HSE06@PBE predicts that an ultrathin sheet of orthorhombic germanium monoselenide (N = 4 layers) has an ionization energy of 4.82 eV. Experimentally, GeSe (orthorhombic layered, Pnma) has an ionisation energy of 5.48 eV (XPS).

PBE+rVV10L predicts that the (001) surface of MoCr2Si6 (space group C222) (19.3 Å film) (remark: doubtful: it includes the strain energy of another functional's geometry) has a surface energy σ of 2.23 J m⁻².

HSE06@PBE gives InGaAlP3(010) surface (space group Cm) (6.0 Å thick film) a theoretical bandgap energy of 1.35 eV.

PET-OMAD-S (machine-learned potential) predicts that Ge2Si(100) surface (space group Imma) (film thickness: 7.9 Å, termination: H) has an E_surf with the bulk solid and H2 molecules as reference states of 0.255 J m⁻².

DFT-PBE predicts that mercury on the scandium site (site 3 of 3) in ordered In₀.₂₅Sc₀.₇₅N (space group Pmm2) (+2% biaxial strain in the (001) plane ({10-10} of the parent hexagonal lattice), 1 in 12 substituted) has a unit-cell parameter a of 3.819 Å, a b of 4.669 Å, a unit-cell edge length c of 6.407 Å, a mean distance between the dopant and its 5 nearest neighbours of 2.371 Å and a volumetric strain based on volume per atom of 0.887 %.

DFT-PBEsol gives As substituting for Sn (next to 4 Sn) in SiSn (space group R3m) (1 in 16) a unit-cell parameter a of 4.209 Å, a unit-cell edge length c of 41.57 Å, a mean distance between the dopant and its 4 nearest neighbours of 2.674 Å and a volumetric strain based on volume per atom of -0.904 %.

DFT-PBEsol gives Pt10In2AsP (space group Pmmm) a DOS within ~0.4 eV of EF of 0.232 states/eV per atom.

WC gives the (010) surface of VWGe2Si2 (space group Cmmm) (4.0 Å film) (remark: doubtful: it includes the strain energy of another functional's geometry) a surface energy σ of 1.98 J m⁻².

PBE+D3 gives SnS2 (space group Fd-3m) a theoretical direct band gap of 1.312 eV. As measured, SnS2 (CdI2 type (C6), P-3m1) has a smallest direct gap of 2.88 eV (direct transition, optical absorption).

DFT-PBE predicts that the Sn_i^0 defect in SnSi2Ge3 (space group Cm) (36-atom supercell) has a maximum atomic displacement in the host lattice of 2.541 Å.

DFT-PBEsol predicts that HfSiC2 (space group P3m1) has a unit-cell parameter a of 3.291 Å, a unit-cell edge length c of 11.05 Å, a D_calc of 7.389 g/cm3, an avg. NN distance rNN of 1.980 Å and a closest atom–atom distance of 1.882 Å.

PET-OMAD-S (machine-learned potential) predicts that TiWC(11-20) surface (space group P3m1) (4.5 Å thick film) has a surface energy σ of 3.48 J m⁻².

revPBE+D3(BJ) predicts that the As_C defect in Pb2CSe2 (space group I-4m2) (1 out of 5) has a DOS within ~0.4 eV of EF of 0.230 states/eV per atom.

DFT-PBE gives the (110) surface of CsTlClI (space group P4mm) (7.0 Å film) an ionization energy of 5.03 eV.

DFT (LDA) predicts that an ultrathin sheet of hexagonal gallium(II) telluride (N = 3 layers) has a theoretical bandgap energy of 0.45 eV. In the lab, GaTe (P63/mmc) shows a smallest direct gap of 1.45 eV (film, optical transmission).

DFT-PBEsol predicts that Au4Pb2P3Sb (space group Cm) has a mean separation ⟨d⟩ between phosphorus and its 4 closest neighbors of 2.316 Å.

DFT-PBEsol gives the Mn_Cr defect in WMo2CrN4 (space group P-3m1) (1 out of 4) (remark: doubtful: it includes the strain energy of another functional's geometry) a substitution energy E_sub of 0.66 eV.

DFT (r2SCAN) gives Os4Cd3Si3 (space group C2/m) a closest atom–atom distance of 2.432 Å.

DFT-PBE gives Zr3CN2(001) surface (space group I4/mmm) (20.9 Å thick film) a surface energy σ of 1.13 J m⁻².

DFT-PBE predicts that the Br_S defect (6-fold site) in copper chromium disulfide (CuCrS2) (space group R3m) (1 out of 14) has a mean distance between the dopant and its 6 nearest neighbours of 2.850 Å and a volumetric strain based on volume per atom of 1.970 %.

DFT-PBE gives rock-salt strontium telluride(110) surface (space group Fm-3m) (7.1 Å thick film) a surface energy σ of 0.61 J m⁻².

DFT-PBEsol gives the Pt_Pd defect in ThCr2Si2-type BaPd2As2 (1 out of 10) a unit-cell parameter a of 4.453 Å, a unit-cell edge length c of 10.41 Å, a mean distance between the dopant and its 4 nearest neighbours of 2.529 Å and a volumetric strain based on volume per atom of 0.314 %.

DFT (r2SCAN) gives Cd2Hg3Se2Te3 (space group Cm) a unit-cell parameter a of 15.03 Å, a b of 4.539 Å, a unit-cell edge length c of 11.08 Å, a D_calc of 6.921 g/cm3, an avg. NN distance rNN of 2.722 Å and a conventional unit cell angle β of 119.8 °.

PBE+D3(BJ) predicts that an ultrathin sheet of TiSnS4 (space group C2/m) (1 ML) has an energy of cleavage of 0.39 J m⁻².

DFT-PBE predicts that Cd5HgS6(010) surface (space group Cm) (6.3 Å thick film) has an ionization energy of 5.78 eV.

DFT (LDA) gives the (001) surface of bismuth(III) phosphate (BiPO4) (space group Cmcm) (14.4 Å thick film) an E_vac − E_CBM of 3.76 eV.

DFT (LDA) predicts that a (001) film of HfO2 (about 10 Å thick) has a theoretical bandgap energy of 3.55 eV.

rSCAN predicts that ordered MgS0.75Te0.25(11-20) surface (space group P3m1) (10.4 Å thick film) has an E_vac − E_CBM of 2.95 eV.

DFT (r2SCAN) gives HfMoO5(010) surface (space group Cm) (3.8 Å thick film) an ionization energy of 7.06 eV.

PBEsol+D3 predicts that Se2S7 (space group P1) (remark: doubtful) has a reciprocal of the direction-averaged inverse hole effective mass of 0.563 m_e.

PET-OMAD-S+D3(BJ) (machine-learned potential) predicts that In3Ga2P4As (space group Imm2) has a GH of 32.75 GPa, an E_VRH of 85.28 GPa, a ν_VRH of 0.302, an empirical Vickers hardness estimate of 4.945 GPa, a longitudinal wave velocity of the polycrystalline aggregate of 4.846 km/s and a polycrystalline transverse sound velocity of 2.580 km/s.

DFT-PBE gives zinc-blende indium(III) nitride an average volume per atom of 16.5 Å^3/atom. Measurements on InN (P63mc) find a volume of 15.39 Å³/atom (diffraction).